Simulation summary

[LDA] NaGaBr₄ (Pnma), sulfur replacing bromine (site 1 of 3), 1 out of 16: calculated widest DOS gap near the Fermi level EF = 2.552 eV, calculated gap between the highest occupied and lowest unoccupied levels = 0.120 eV
[vdW-DF2] Cs2CoS2F (P-3m1): calculated widest DOS gap near the Fermi level EF = 0.997 eV, calculated gap between the highest occupied and lowest unoccupied levels = 0.997 eV
[r2SCANh] Sr₃HfGe₂O₉ (P3̄m1), sulfur replacing oxygen (next to 1 Ge and 1 Hf), 1 out of 27: calculated widest DOS gap near the Fermi level EF = 3.580 eV, calculated gap between the highest occupied and lowest unoccupied levels = 3.580 eV
[HISS] BiS₂ (C2/m): calculated widest DOS gap near the Fermi level EF = 1.880 eV, calculated gap between the highest occupied and lowest unoccupied levels = 1.880 eV; vs measured: band gap = 1.1 eV (monoclinic high-pressure phase, powder, UV-Vis-NIR spectroscopy)